GGA-PBE run on ordered Ga0.125Al0.875 [Cmmm], -3% [010] uniaxial strain, lateral dimensions fixed finished: mean density of states in a window of roughly ±0.2 eV centred on EF = 0.412 states/eV per atom
GGA-PBE run on CoNi3Si8 [P4/mmm], (001)-plane biaxial strain: +2% finished: (001) out-of-plane strain = -2.289 %
GGA-PBE run on CoNiSi2Bi2 [R3m] finished: volumetric mass density = 8.641 g/cm^3, average nearest-neighbor distance = 2.486 Å, cell parameter a = 4.472 Å, unit cell dimension c = 19.70 Å, ⟨d⟩ from the Bi site to its 10 NNs = 2.899 Å
PET-OMat-S (machine-learned potential) run on CoAu2Cu3 [P2/m] finished: atomic volume = 13.8 Å3/atom
MACE-MPA-0 (machine-learned potential) run on MgCdZn8Se10 [P3m1] finished: heat of formation = -0.76 eV per atom
r²SCAN run on HfZr2Ti3N6 [C2/m], -1% biaxial strain in the (001) plane finished: atomic volume = 10.7 Å3/atom
r2SCAN+rVV10 run on L12 YPt3 [Pm-3m] (remark: without LO-TO splitting) finished: highest-frequency Γ mode without LO–TO splitting = 202 cm-1
GGA-PBE run on ordered MoS0.5Se1.5 [P-3m1], P-3m1 atomic arrangement with 20% mixed pairs (remark: doubtful: it includes the strain energy of another functional's geometry) finished: heat of formation = -0.71 eV per atom
PBE+D3(BJ) run on MoNbSe4 [P-6m2] finished: mean density of states in a window of roughly ±0.2 eV centred on EF = 0.468 states/eV per atom
GGA-PBE run on BaSrZr2O6 [Fm-3m], at a pressure of 4 GPa finished: electron band mass = 0.50 m_0
LDA run on PdCo3 [Cmmm] finished: average Fermi velocity = 2.746 10⁵ m/s, near-EF spin polarization = -76.49 %, maximum spin magnetic moment on a single atom = 1.770 Bohr magnetons
PBE0@PBE run on ZrSe2, sheet finished: electron affinity = 4.42 eV
GGA-PBE run on ScTaGe4 [F222], +1.6% [100] uniaxial strain finished: atomic volume = 17.4 Å3/atom
GGA-PBEsol run on CrNbN2 [P-6m2] (remark: not the ground state) finished: mean density of states in a window of roughly ±0.2 eV centred on EF = 0.555 states/eV per atom, average Fermi velocity = 2.384 10⁵ m/s, near-EF spin polarization = 25.06 %, maximum spin magnetic moment on a single atom = 1.083 Bohr magnetons
LDA run on ordered In0.75Ga0.25Se [I-42m] finished: lowest optical phonon frequency at Γ (imaginary shown as negative) = -34.20 cm-1
PET-MAD-S 1.6 (machine-learned potential) run on Mg2MoAs2F [P-6m2] finished: Voigt–Reuss–Hill shear modulus = 26.72 GPa, VRH Young's modulus = 71.71 GPa, elastic stiffness c11 = 111.0 GPa, elastic stiffness c12 = 31.88 GPa, elastic stiffness c13 = 68.04 GPa, elastic stiffness c33 = 161.9 GPa
GGA-PBEsol run on M'-YTaO4 [P2/c] finished: atomic volume = 12.1 Å3/atom [expt.: volume 12.25 Å³/atom (diffraction)]
GGA-PBEsol run on K2CuGaCl6 [Fm-3m] (remark: doubtful) finished: mean density of states in a window of roughly ±0.2 eV centred on EF = 0.088 states/eV per atom
r²SCAN run on ordered NbAs0.5P0.5 [Cm], -1.5% [100] uniaxial strain finished: first-shell Nb bond distance (max.) = 2.632 Å, ⟨ε⊥⟩ = 0.391 %
GGA-PBE run on In2AlP2Sb [Imm2], +1.5% biaxial (100) strain at constant perpendicular cell length finished: E_strain = 4.794 meV per atom, average in-plane stress (tensile positive) = 1.815 GPa
CHGNet 0.3.0 (machine-learned potential) run on BaSrZnO3 [Imm2] finished: lowest optical phonon frequency at Γ (imaginary shown as negative) = -35.20 cm-1
GGA-PBEsol run on Tl3SbTe3 [R3m] (remark: doubtful) finished: atomic volume = 33.0 Å3/atom
GGA-PBEsol run on LaLuO3 [P3m1] finished: atomic volume = 14.1 Å3/atom
MACE-MPA-0 (machine-learned potential) run on MgAl2TiO6 [P4/mmm] finished: K0 = 192 GPa
vdW-DF2 run on MnFeNiO4 [Imma], +1.6% [100] uniaxial strain finished: mean density of states in a window of roughly ±0.4 eV centred on EF = 0.305 states/eV per atom, near-EF spin polarization = 89.51 %, maximum spin magnetic moment on a single atom = 3.498 Bohr magnetons
GGA-PBEsol run on FeRu [Pm-3m] finished: elastic stiffness c12 = 218.1 GPa, elastic stiffness c44 = 173.7 GPa, maximum spin magnetic moment on a single atom = 2.379 Bohr magnetons, Poisson's ratio from the Hill-averaged bulk and shear moduli = 0.317, polycrystalline longitudinal elastic wave velocity vl = 6.103 km s⁻¹, polycrystalline transverse sound velocity = 3.159 km s⁻¹
GGA-PBE run on KBiZr2O6 [Pmm2], at 10 GPa finished: atomic volume = 13.8 Å3/atom
GGA-PBEsol run on Ti5SiN8 [F-43m], +2% biaxial (001) strain at constant perpendicular cell length finished: electron band mass = 0.25 m_0
GW (G₀W₀@PBE) run on YAlInN3 [P3m1] finished: computed VBM–CBM gap = 2.31 eV
HSE06@PBE run on defect chalcopyrite ZnIn2Te4, +1% biaxial (001) strain at constant perpendicular cell length finished: computed VBM–CBM gap = 1.64 eV [expt.: unstrained ZnIn2Te4 (I-4): band gap 1.4 eV (indirect, photoconductivity)]
PET-OMat-S (machine-learned potential) run on ZnSnO3 [C2/m] finished: atomic volume = 12.8 Å3/atom
GGA-PBEsol run on CrNbS2O10 [P4] finished: atomic volume = 11.3 Å3/atom